DFT results

formula, symmetry, case, theory, remark, result, measured
CsNa4H5, C2/m, -, DFT (r2SCAN), -, enthalpy of formation -0.23 eV atom⁻¹, -
ScHf2N, Cmmm, -, PET-MAD-S 1.6 (machine-learned potential), without LO-TO splitting, highest phonon wavenumber at q = 0 (without LO–TO splitting) 570 cm^-1, -
KLaO2, P63/mmc, -, DFT (PBEsol), doubtful, hole effective mass (harmonic mean over directions) 1.722 m_e, -
Cs2HgClBr3, Immm, +0.5% isotropic strain within the (100) plane, DFT (LDA), -, E_strained − E_unstrained 0.234 meV/atom; direction-averaged in-plane stress σ_ip (positive for tension) 0.214 GPa, -
BaSr2Zn, I4/mmm, -, hybrid DFT (HSE06), without LO-TO splitting, highest phonon wavenumber at q = 0 (without LO–TO splitting) 105 cm^-1, -
Sr2SSe, P4/mmm, -1.5% isotropic strain within the (110) plane, PBEsol on HSE06 bands + spin-orbit coupling, -, isotropic average of the electron mobility at T = 300 K 52.62 cm² V⁻¹ s⁻¹; mean electron mobility in the plane of strain at 300 K 51.59 cm² V⁻¹ s⁻¹; electron mobility μ_e normal to the strain plane at 300 K 54.68 cm² V⁻¹ s⁻¹, -
Sr3Sb2O8, R-3m, -, DFT (r2SCAN), -, volume 15.8 Å³ per atom, -
ScPd2ZnGa2, P-3m1, on the lattice of ScPd2AgGa2, DFT (r2SCAN), -, average distance from each atom to its closest neighbor 2.658 Å; mean bond length between the Zn site and its 14 nearest neighbours 2.883 Å, -
grumiplucite (HgBi2S4), -, -, r2SCAN50, -, calculated lowest direct bandgap 4.167 eV, "band gap 1.41 eV (powder, diffuse reflectance)"
Hf3Au, Pm-3n, -, DFT (PBEsol), -, wavenumber of the lowest-lying optical phonon at the Brillouin zone centre (negative if imaginary) 79.12 cm^-1, -
Al3AsSb2, P-4m2, -, DFT (PBEsol), -, hole effective mass (harmonic mean over directions) 0.185 m_e; VRH shear modulus G 31.66 GPa; E_VRH 80.53 GPa; elastic stiffness constant C11 107.5 GPa; elastic stiffness constant C12 25.35 GPa, -
zinc-blende CdTe, F-43m, -, DFT (PBEsol), without LO-TO splitting, highest phonon wavenumber at q = 0 (without LO–TO splitting) 142 cm^-1, highest zone-centre phonon 141 cm⁻¹ (Raman scattering)
Ca2AgO6I, R3, +1.5% [1-100] uniaxial strain, DFT (PBEsol), -, E_strained − E_unstrained 0.953 meV/atom; uniaxial stress (tension positive) 1.433 GPa, -
SrMgAu2Si2, P-3m1, -, DFT (PBEsol), -, basal-plane ρλ 15.55 10⁻¹⁶ Ω m²; ρλ product along [001] 17.85 10⁻¹⁶ Ω m²; VRH Poisson's ratio 0.283; longitudinal sound velocity v_l (polycrystalline) 4.145 km s⁻¹; v_t (polycrystal) 2.280 km s⁻¹; θ_D^el 279.6 K, -
BaAgO2, P4/mmm, -, hybrid DFT (HSE06), -, wavenumber of the lowest-lying optical phonon at the Brillouin zone centre (negative if imaginary) 95.56 cm^-1, -
InAl2N3, P3m1, -1.5% uniaxial strain along [0001], hybrid DFT (HSE06), -, calculated VBM–CBM gap 2.46 eV, -
Hf4InSnN2, P-6m2, -, PET-OMat-S (machine-learned potential), without LO-TO splitting, highest phonon wavenumber at q = 0 (without LO–TO splitting) 502 cm^-1, -
GePdNi2Si2, P4mm, -, MACE-MPA-0 (machine-learned potential), -, VRH shear modulus G 28.75 GPa; E_VRH 80.33 GPa; elastic stiffness constant C11 178.4 GPa; elastic stiffness constant C12 79.96 GPa; elastic stiffness constant C13 110.1 GPa; elastic stiffness constant C33 244.5 GPa, -
MgHfGa2, P4/mmm, -, DFT (LDA), -, θ_D^el 358.1 K, -
HfZrO4, Pmn21, -3% uniaxial strain along [100], OFR2, -, calculated VBM–CBM gap 2.85 eV, -
CaSnSe3, Pnma, -, PET-OMat-S+D3(BJ) (machine-learned potential), -, volume 25.4 Å³ per atom, -
VPt4, I4/m, -, SevenNet-l3i5 (machine-learned potential), -, elastic stiffness constant C44 84.95 GPa; VRH Poisson's ratio 0.375; longitudinal sound velocity v_l (polycrystalline) 4.245 km s⁻¹; v_t (polycrystal) 1.900 km s⁻¹; θ_D^el 258.0 K, -
NbSi5C4Ge2, P3m1, -, DFT (r2SCAN), without LO-TO splitting, highest phonon wavenumber at q = 0 (without LO–TO splitting) 837 cm^-1, -
TiW2CN2, P3m1, -, PET-OMat-S (machine-learned potential), -, enthalpy of formation -0.61 eV atom⁻¹, -
CaMgAsCl, R-3m, at 1.5 GPa, r2SCAN+D3(BJ), -, volume 23.2 Å³ per atom, -
Ru, -, "uniaxial strain ∥ [0001]: +3%, transverse dimensions constant", DFT (r2SCAN), -, calculated VBM–CBM gap 0.00 eV, "unstrained Ru (hexagonal, P63/mmc): band gap 0 eV (a metal, no gap)"
La4SnGe3, Cm, -1% biaxial strain in the (010) plane, PET-OMat-S (machine-learned potential), -, volume 28.2 Å³ per atom, -
MnIr3Al2, P-3m1, -, DFT (PBEsol), -, magnetic moment per atom 0.67 μ_B/atom, -
InB4Sb5, Imm2, -, DFT (r2SCAN), -, volume 20.8 Å³ per atom, -
Al3B2As5, R3m, keeping the Ga3B2As5 lattice, M06-SX, -, calculated VBM–CBM gap 1.39 eV, -
K2Pt3Se4, Fmmm, on the lattice of Rb2Pt3Se4, hybrid DFT (HSE06), -, calculated VBM–CBM gap 1.93 eV, -
Y3AlSb4, R3m, -, hybrid DFT (HSE06), -, calculated lowest direct bandgap 1.494 eV, -